Computed values

Calculations on MgHg3Ge2Se8 (C2) (+0.8% biaxial strain in the (001) plane) with PET-OMat-S (machine-learned potential) yield a mean atomic volume of 28 Å3/atom. With PBEsol, we obtain for CoPdSi (Pm) a mean atomic volume of 12 Å3/atom. With PBE, we obtain for AlGaInP₃ (Imm2) a mean atomic volume of 23 Å3/atom. With optB88-vdW, we obtain for Hg2Zn2Se2TeS (P3m1) a mean atomic volume of 28 Å3/atom. With PBE, we obtain for Al₃P₂As (P3m1) (+1% [0001] uniaxial strain) a mean atomic volume of 22 Å3/atom. Calculations on Sr2ZrSnO6 (Fm-3m) with MACE-MPA-0+D3(BJ) (machine-learned potential) yield a mean atomic volume of 14 Å3/atom. Experimentally, unstrained BaSb2O6 (P-31m) has a volume of 15.59 Å³/atom (294 K, diffraction). Calculations on BaSb₂O₆ (P3̄1m) (biaxially strained by +2.4% in the (0001) plane) with r2SCAN yield a mean atomic volume of 16 Å3/atom. With PBE+U, we obtain for V₂SrLi₂O₇ (Cmcm) a mean atomic volume of 11 Å3/atom.